monoclinic BaHf₄N₆ (C2/m, monoclinic), neutral N vacancy by DFT-r2SCAN → change in net magnetic moment per vacancy 0.00 Bohr magnetons
HgCd2Te3 (Cc) by DFT-HSE06 → calculated band gap 0.95 eV
tetragonal SrYPd₂(0 0 1) surface (P4/mmm, tetragonal) by r2SCAN+rVV10 → surface formation energy 0.93 J/m²
tetragonal Ti₄Rh₃ (I4/mmm, tetragonal) by DFT-r2SCAN → net magnetization 0.00 μB/atom
tetragonal AgCuCdSnSe₄ (I4̄, tetragonal) by the study of doping limits (r2SCAN+rVV10, against HSE06's band edges) → n-type dopability limit below the conduction-band minimum (CBM) 0.00 eV, p-type doping limit above the VBM 0.22 eV, higher of the two doping limits, each measured into the gap from its band edge 0.22 eV
Li2Sr2Ni15 (R-3m), (10-11) surface by the study of adsorption in HSE06 (starting from r2SCAN's structures) → DFT-HSE06 adsorption energy of atomic hydrogen -0.77 eV, CO adsorption energy (HSE06) -1.727 eV, HSE06-calculated ΔE_H* − ΔE_CO* 0.96 eV
TlIn3S5 (C2/m) by r2SCAN, without spin-orbit coupling, over all directions → electron band mass 0.74 m0
monoclinic Ag₃InF₆ (P2₁/c, monoclinic) by G0W0 with the Bethe-Salpeter equation (from r2SCAN) → calculated optical bandgap at the G0W0/BSE level 2.97 eV, lowest G₀W₀-BSE excitation energy at Q = 0 2.97 eV, calculated electron–hole binding energy counted in the optical gap E_opt 0.71 eV
inverse perovskite La₃InN by DFT-r2SCAN → average volume per atom 27.2 Å³ per atom; vs measured: volume 26.96 Å³/atom (diffraction)
tetragonal MgIn₂SnAs₄ (I4̄2m, tetragonal), interstitial Zn by a hydrogen-like model (on r2SCAN+rVV10's band mass) (remark: a hydrogen-like estimate) → HSE06 donor charge transition level below the conduction band minimum 0.01 eV, HSE06 trap depth of the deepest defect level, relative to the nearest band edge 0.02 eV
cubic Sc₄GeSe₃ (Pm3̄m, cubic) by HSE06 with spin-orbit coupling → calculated band gap 0.00 eV
hexagonal ErNi₂Al₃ (P6/mmm, hexagonal) by DFT-r2SCAN → average volume per atom 15.4 Å³ per atom
orthorhombic Ba₃Ag₄Sn₄(0 1 1) surface (Immm, orthorhombic) by DFT-r2SCAN → surface formation energy 0.63 J/m²
Zr6PtPb2 (P-62m) by r2SCAN+rVV10 → elastic shear modulus 53 GPa, Young's modulus E 137 GPa
monoclinic ordered ZrSe₁.₅S₁.₅ (Pm, monoclinic) by optB86b-vdW → ρ 4.70 g/cc, E_hull (compound itself excluded from the hull) 54 meV/atom
HoPdAs (Pnma) by DFT-r2SCAN → E_form -1.32 eV per atom
orthorhombic YInN₂ (Pmma, orthorhombic) by DFT-r2SCAN → bulk modulus B0 138 GPa
tetragonal SrIr₂Ge₂(1 0 5) surface (I4/mmm, tetragonal) by DFT-PBEsol → surface formation energy 1.26 J/m²
ZnBeSi2N4 (I-4) by a search for surface states (r2SCAN) (remark: may differ on a face or cut of like energy) → calculated energy depth to which empty surface states extend into the bandgap 0.29 eV, calculated intrusion of filled surface bands into the bulk gap 0.57 eV, calculated total extent of surface states into the band gap 0.86 eV
tetragonal Sc₃TaRu₄(1 0 0) surface (I4/mmm, tetragonal) by the study of adsorption in HSE06+D4 (starting from r2SCAN's structures) → O adsorption energy (HSE06+D4) -2.29 eV
B2 ScRh (Pm-3m) by DFT-r2SCAN → average volume per atom 16.5 Å³ per atom; vs measured: volume 16.45 Å³/atom (diffraction)
trigonal GaGeS₃(0001) surface (P3̄1m, trigonal) by r2SCAN+rVV10 → surface formation energy 0.14 J/m²
orthorhombic YCoAl₂ (Cmcm, orthorhombic) by DFT-r2SCAN → ρ 4.75 g/cc, E_hull (compound itself excluded from the hull) 15 meV/atom, cohesive energy per atom 4.50 eV per atom, Fermi-level density of states 0.74 per eV per atom
hexagonal CaSn₂P₂ (P6₃/mmc, hexagonal), scheme: MBD-FI, parts: layers by HSE06 without dispersion (on r2SCAN+rVV10's structures) → E_exf (HSE06, no dispersion) -0.1 meV/Å²